When Si₂C₃ (I4̄m2) (+2.4% [001] uniaxial strain) is calculated with r²SCAN, the harmonic mean of the directional hole effective masses is 0.522 m0, the energy relative to the unstrained structure is 7.505 meV per atom and the axial stress under uniaxial loading (tensile positive) is 10.99 GPa.
When Cd₅HgTe₆ (P3m1) is calculated with PBE0@PBE, the calculated E_g is 1.51 eV.
We ran r²SCAN on YPb₃ (Pm3̄m) and found that its density ρ is 10.27 g/cm^3, its nearest-neighbor distance averaged over all atoms is 3.438 angstrom, its cell length a is 4.862 angstrom and its mean bond length between the Pb site and its 12 nearest neighbours is 3.438 angstrom. Experimentally, YPb3 (Pm-3m) has a = 4.814 Å (diffraction).
We ran PET-OMat-S+D3(BJ) (machine-learned potential) on Sc2GaAl2Sb5 (Cm) (Cm order with 50% unlike pairs) and found that its cell volume per atom is 31.1 A^3/atom.
When GeSb₂S₂Te₂ (R3m) (under biaxial strain of +2% in the (0001) plane) is calculated with LDA, the harmonic mean of the directional hole effective masses is 0.294 m0, the energy relative to the unstrained structure is 5.750 meV per atom and the average in-plane stress (tensile positive) is 1.809 GPa.
We ran rev-vdW-DF2 on PbSnCS (P3m1) and found that its frequency of the lowest Γ-point optical mode (negative values denote imaginary frequencies) is 17.58 1/cm.
When rocksalt RbCl (Fm3̄m) (under 1 GPa) is calculated with GGA-PBE, the calculated E_g^dir is 5.034 eV. In the lab, RbCl (Fm-3m) at ambient pressure shows a band gap of 8.3 eV.
We ran GGA-PBEsol on ordered ZnSe₀.₅Te₀.₅ (P3m1) and found that its cell volume per atom is 25.1 A^3/atom.